Computed values

Experimentally, LiCa3OsO6 (R-3c) has an ordered moment of 2.2 μB (for Os, neutron powder diffraction). According to AM05, LiCa3OsO6 [R-3c] has a spin moment per Os atom of 1.15 Bohr magnetons. Experimentally, In2Ba2Se5 (Pbca) has a = 12.225, b = 13.657, c = 13.182 Å (diffraction, on the paper's own axes). According to PBE, orthorhombic In$_2$Ba$_2$Se$_5$ [Pbca, orthorhombic] has a lattice parameter a of 12.489 Å, a unit-cell edge length b of 13.862 Å and a lattice constant c of 13.422 Å. Measurements on YSb (Fm-3m) find a formation enthalpy of -249.3 kJ/mol (powder, high-temperature direct synthesis calorimetry). At the PBE0 level, B1 YSb shows a formation energy from the elements of -1.40 eV atom⁻¹. When Tl3TaS4 (I-43m) is measured, a = 7.67 Å (diffraction). At the HSE06 level, Tl3TaS4 [I-43m] shows a lattice parameter a of 7.805 Å.